Experimentally, C16H8N2 (P-1) at ambient pressure has a volume of 10.40 Å³/atom (293 K, diffraction). We ran PET-OMat-S+D3(BJ) (machine-learned potential) on triclinic C16H8N2 [P-1] (pressure: 2 GPa) and found that its atomic volume is 9.1 A^3/atom.
We ran SevenNet-0 (machine-learned potential) on tetragonal PdCo2Fe9 [P4/mmm] and found that its elastic tensor component C44 is 69.87 GPa, its ν_VRH is 0.431, its polycrystalline longitudinal sound velocity is 5.858 km/s, its isotropic aggregate V_S is 2.033 km/s and its Debye characteristic temperature from elastic data is 300.0 K.
When trigonal PbSiAs2 [P3m1] is calculated with DFT-PBEsol, the DOS within ~0.2 eV of E_F is 0.348 states/eV per atom and the ⟨v_F⟩ is 6.607 10⁵ m/s.
We ran DFT-PBEsol on tetragonal LaKTe4 [P4/nbm] and found that its bulk modulus B_0 is 26 GPa.
When triclinic C34H44 [P-1] is calculated with HISS, the calculated E_gap is 2.34 eV.
We ran PET-MAD-S 1.6 (machine-learned potential) on Pb2SSe [P3m1] and found that its lowest ω_opt(Γ) (< 0 if imaginary) is 39.30 cm^-1.
When tetragonal Bi2MnSr [I-4m2] (pressure: 1.5 GPa) is calculated with WC, the net magnetization is 0.00 μB per atom.
When orthorhombic RhHfP [Pnma] ((001) in-plane biaxial strain of +1.5%) is calculated with DFT-PBEsol, the DOS within ~0.4 eV of E_F is 0.236 states/eV per atom, the strain energy is 8.010 meV per atom and the mean biaxial stress (tension positive) is 5.698 GPa.
When hexagonal Sn2WSe6 [P-6m2] (lattice fixed to that of WMo2Se6) is calculated with r2SCAN+rVV10, the mean nearest-neighbour (NN) spacing is 2.488 Å and the mean distance d_avg of the 6 nearest atoms from the Sn site is 2.966 Å.
We ran OFR2 on tetragonal GaMoTi4 [P4/mcc] and found that its atomic volume is 16.7 A^3/atom.
We ran SCAN on trigonal NiKO6I [P312] (+2.4% axial strain in the [0001] direction) and found that its strong-absorption onset (α = 10 μm⁻¹) is 2.123 eV, its 589 nm reflectivity is 26.86 %, its n(589 nm) is 3.089, its absorption index k at 589 nm is 0.417, its n(193 nm) is 1.333 and its absorption index k at 193 nm is 0.568.
When Sc4SSe5 [C2/m] is calculated with DFT-r2SCAN, the formation energy from the elements is -1.93 eV/atom.
We ran DFT-r2SCAN on orthorhombic ordered Zr0.5Hf0.5Si0.5Ge0.5 [Pmmm] (lattice fixed to that of ZrTiSiGe) and found that its mean nearest-neighbour (NN) spacing is 2.703 Å and its mean distance d_avg of the 12 nearest atoms from the Hf site is 2.915 Å.
When tetragonal Bi2CuNaO2Se2 [P-4m2] is calculated with DFT-HSE06, the atomic volume is 18.5 A^3/atom.
We ran DFT-PBEsol on tetragonal CuRu9Fe2 [P4/mmm] and found that its formation energy from the elements is 0.20 eV/atom.
We ran DFT-HSE06 on monoclinic AgYSe2 [C2/m] ((100) in-plane biaxial strain of +3%) and found that its calculated E_gap is 2.70 eV.